AuIn2 (Fm-3m) by r²SCAN+D3 → unit-cell parameter a 6.527 angstrom; vs expt.: a = 6.51 Å (CaF2 type)
SrO2 (I4/mmm) by revTPSS → formation energy from the elements -1.95 eV per atom; vs expt.: formation enthalpy = -633.4 kJ/mol, or -2.188 eV/atom (298 K)
half-Heusler TiPtSn by vdW-DF3-opt2 → formation energy from the elements -0.82 eV per atom
rock-salt silver(I) chloride by B3LYP → theoretical energy gap 2.73 eV; vs expt.: band gap = 3.2 eV (indirect)
ilmenite nickel titanium oxide by AM05 → atomic volume 9.8 A^3/atom; vs expt.: volume = 10.11 Å³/atom (diffraction)
hydrophilite (calcium dichloride) by r²SCAN+rVV10 → formation energy from the elements -2.80 eV per atom; vs expt.: formation enthalpy = -795.7 kJ/mol (298 K, experimental value from the JANAF tables)
triclinic copper(II) tungstate by BLYP, Reuss's bound, as under hydrostatic pressure → B_0 16 GPa; vs expt.: bulk modulus = 139 GPa
delafossite CuFeO2 (R-3m) by LAK → μ_spin(Fe) 3.96 μB; vs expt.: ordered moment = 4.4 μB (delafosite, for Fe)
hexagonal yttrium indate (P6₃cm, No. 185) by PBEsol → formation energy from the elements -2.65 eV per atom
alpha-uranium disilicide by r²SCAN0 → formation energy from the elements -0.80 eV per atom; vs expt.: formation enthalpy = -131 kJ/mol (direct-reaction calorimetry)
iron thiophosphate (C2/m, No. 12) by AM05 (remark: it relaxed far from the starting structure) → atomic volume 29.7 A^3/atom; vs expt.: volume = 19.57 Å³/atom (diffraction)
A-type praseodymium sesquioxide by MACE-MPA-0 (a learned potential that was trained on PBE), at its own relaxed structure and not DFT's → atomic volume 16.1 A^3/atom; vs expt.: Pr2O3 (P321): volume = 15.40 Å³/atom (diffraction)
c-boron monophosphide by PET-OMat, harmonic, on a structure that the potential relaxed and DFT didn't → ν_TO(Γ) 799 cm^-1; vs expt.: zone-centre TO phonon = 799 cm⁻¹ (zincblende)
B20 FeGe (P213) by BEEF-vdW → longitudinal sound velocity 5.40 km/s, shear wave velocity 3.11 km/s, Debye characteristic temperature 438 K; vs expt.: Debye temperature = 390 K (cubic B20, single crystal, calorimetric, low-temperature specific heat)
tetragonal bismuthyl iodide by HSEsol → formation energy from the elements -0.98 eV per atom
rock-salt europium monosulfide by r²SCAN0 → Debye characteristic temperature 284 K; vs expt.: Debye temperature = 262 K (cubic)
Ta₄AlC₃ MAX phase by AM05 → unit-cell parameter a 3.103 angstrom, cell parameter along the c axis 24.088 angstrom; vs expt.: a = 3.087, c = 23.7 Å (β (413 MAX phase))
KAl₃(SO₄)₂(OH)₆ (R3̄m, No. 166) by LAK → formation energy from the elements -2.02 eV per atom; vs expt.: formation enthalpy = -5169.7 kJ/mol (298.15 K)
hexagonal Ce₃Al by r²SCAN+D3 → formation energy from the elements -0.18 eV per atom; vs expt.: formation enthalpy = -108 kJ/mol (powder, 300 K, direct isoperibol calorimetry)
HoNiSb (F-43m) by B3LYP → unit-cell parameter a 6.377 angstrom; vs expt.: a = 6.29 Å (diffraction)
L12 Mn₃Ir by revTPSS → formation energy from the elements -0.22 eV per atom
Pb2VO2(SeO3)2Cl (P21) by BLYP → unit-cell parameter a 8.815 angstrom, unit-cell parameter b 5.440 angstrom, cell parameter along the c axis 11.356 angstrom, ∠(a, c) 113.24 degrees; vs expt.: a = 8.333, b = 5.317, c = 10.71 Å (single crystal, 293 K, single-crystal X-ray diffraction, on the paper's own axes)
gamma-CuBr (F-43m) by r²SCAN+D3 → formation energy from the elements -0.28 eV per atom; vs expt.: formation enthalpy = -104.6 kJ/mol (298 K)
Ag3PO4 (P-43n) by revPBE → unit-cell parameter a 6.195 angstrom; vs expt.: a = 6.004 Å (diffraction structure determination)